Computed values

wurtzite ZnS in P63mc, #186 (started as wurtzite) was studied in PBEsol (remark: without LO-TO splitting), where its top zone-centre optical mode equals 337 cm-1. As measured, ZnS (F-43m) has a highest zone-centre phonon of 277.5 cm⁻¹ (16 K, Raman scattering).